With PBEsol, Reuss's bound at 300 K, we obtain for Y3Ni3C2 (space group P-4m2, No. 115) a PBEsol Reuss bulk modulus KR at 300 K of 114.5 GPa. With PBEsol, Reuss's bound at 300 K, we obtain for MoAlSi (space group Fdd2) a PBEsol Reuss bulk modulus KR at 300 K of 180.8 GPa. As measured, AuZn (Pm-3m) has a bulk modulus of 131.5 GPa (single crystal, from measured elastic constants). With PBEsol, Reuss's bound at 300 K, we obtain for B2 AuZn (space group Pm-3m, No. 221) a PBEsol Reuss bulk modulus KR at 300 K of 128 GPa. With PBEsol, Reuss's bound at 300 K, we obtain for Li4ZnP2 (space group R-3m, No. 166) a PBEsol Reuss bulk modulus KR at 300 K of 46.9 GPa. Calculations on InSnP (space group P3m1) with PBEsol, Reuss's bound at 300 K yield a PBEsol Reuss bulk modulus KR at 300 K of 52 GPa. Calculations on Al4CO3S (space group Cmc2_1, No. 36) with PBEsol, Reuss's bound at 300 K yield a PBEsol Reuss bulk modulus KR at 300 K of 121.7 GPa. Calculations on SrOsRhP2 (space group P3_221, No. 154) with PBEsol, Reuss's bound at 300 K yield a PBEsol Reuss bulk modulus KR at 300 K of 140.8 GPa. Calculations on shandite-type Pd3Pb2Se2 with PBEsol, Reuss's bound at 300 K yield a PBEsol Reuss bulk modulus KR at 300 K of 63 GPa. With PBEsol, Reuss's bound at 300 K, we obtain for Li2BiSe2Br (space group R3m, No. 160) a PBEsol Reuss bulk modulus KR at 300 K of 28 GPa. Calculations on Al4Si9P3 (space group P-4m2, No. 115) with PBEsol, Reuss's bound at 300 K yield a PBEsol Reuss bulk modulus KR at 300 K of 85 GPa. With PBEsol, Reuss's bound at 300 K, we obtain for HfCu2Si2 (space group I4/mmm, No. 139) a PBEsol Reuss bulk modulus KR at 300 K of 153 GPa. With PBEsol, Reuss's bound at 300 K, we obtain for Th5SiBi3 (space group P63/mcm) a PBEsol Reuss bulk modulus KR at 300 K of 82.9 GPa. Experiment gives CuGe2P3 (E1, F-43m) a bulk modulus of 86.7 GPa. With PBEsol, Reuss's bound at 300 K, we obtain for CuGe2P3 (space group Imm2) a PBEsol Reuss bulk modulus KR at 300 K of 85.5 GPa. With PBEsol, Reuss's bound at 300 K, we obtain for AlSiS4 (space group C2/m) a PBEsol Reuss bulk modulus KR at 300 K of 34 GPa. With PBEsol, Reuss's bound at 300 K, we obtain for shandite (Ni3Pb2S2) a PBEsol Reuss bulk modulus KR at 300 K of 67.8 GPa. With PBEsol, Reuss's bound at 300 K, we obtain for LiAg (space group Pnma, No. 62) a PBEsol Reuss bulk modulus KR at 300 K of 44 GPa. Calculations on Hf5Si3N (space group P6_3/mcm, No. 193) with PBEsol, Reuss's bound at 300 K yield a PBEsol Reuss bulk modulus KR at 300 K of 168.3 GPa. Calculations on NbBe2B2 (space group I4/mmm, No. 139) with PBEsol, Reuss's bound at 300 K yield a PBEsol Reuss bulk modulus KR at 300 K of 211.9 GPa. Experimentally, BeO (P63mc) has a bulk modulus of 220 GPa. Calculations on wurtzite beryllium oxide (space group P6_3mc, No. 186) with PBEsol, Reuss's bound at 300 K yield a PBEsol Reuss bulk modulus KR at 300 K of 207 GPa. With PBEsol, Reuss's bound at 300 K, we obtain for MgPd6BBi (space group P4_2/mmc, No. 131) a PBEsol Reuss bulk modulus KR at 300 K of 145.8 GPa. Calculations on La2Hg2Cd12Zn3 (space group C2/m, No. 12) with PBEsol, Reuss's bound at 300 K yield a PBEsol Reuss bulk modulus KR at 300 K of 64.3 GPa. With PBEsol, Reuss's bound at 300 K, we obtain for TbTl9 (space group Cmmm, No. 65) a PBEsol Reuss bulk modulus KR at 300 K of 35 GPa. Calculations on NdOsRhB2 (space group Fdd2, No. 43) with PBEsol, Reuss's bound at 300 K yield a PBEsol Reuss bulk modulus KR at 300 K of 187 GPa. Calculations on praseodymium hexaboride (PrB6) (space group Pm-3m, No. 221) with PBEsol, Reuss's bound at 300 K yield a PBEsol Reuss bulk modulus KR at 300 K of 173 GPa. With PBEsol, Reuss's bound at 300 K, we obtain for Ag2Al (space group Pnma, No. 62) a PBEsol Reuss bulk modulus KR at 300 K of 105.4 GPa. Calculations on Mg2Ir5SiB2 (space group P4/mbm, No. 127) with PBEsol, Reuss's bound at 300 K yield a PBEsol Reuss bulk modulus KR at 300 K of 247.1 GPa. Calculations on DyZnSn (space group P63/mmc) with PBEsol, Reuss's bound at 300 K yield a PBEsol Reuss bulk modulus KR at 300 K of 67.2 GPa. Calculations on MoH2 (space group P63mc) with PBEsol, Reuss's bound at 300 K yield a PBEsol Reuss bulk modulus KR at 300 K of 198 GPa. Calculations on zirconium monosilicide (ZrSi) (space group Fm-3m, No. 225) with PBEsol, Reuss's bound at 300 K yield a PBEsol Reuss bulk modulus KR at 300 K of 117.8 GPa. Calculations on ZnZrN2 (space group P6_3/mmc, No. 194) with PBEsol, Reuss's bound at 300 K yield a PBEsol Reuss bulk modulus KR at 300 K of 159 GPa. With PBEsol, Reuss's bound at 300 K, we obtain for CsBaOs4P4 (space group P4/mmm, No. 123) a PBEsol Reuss bulk modulus KR at 300 K of 62 GPa. With PBEsol, Reuss's bound at 300 K, we obtain for CaPbSn (space group Cmcm, No. 63) a PBEsol Reuss bulk modulus KR at 300 K of 38 GPa.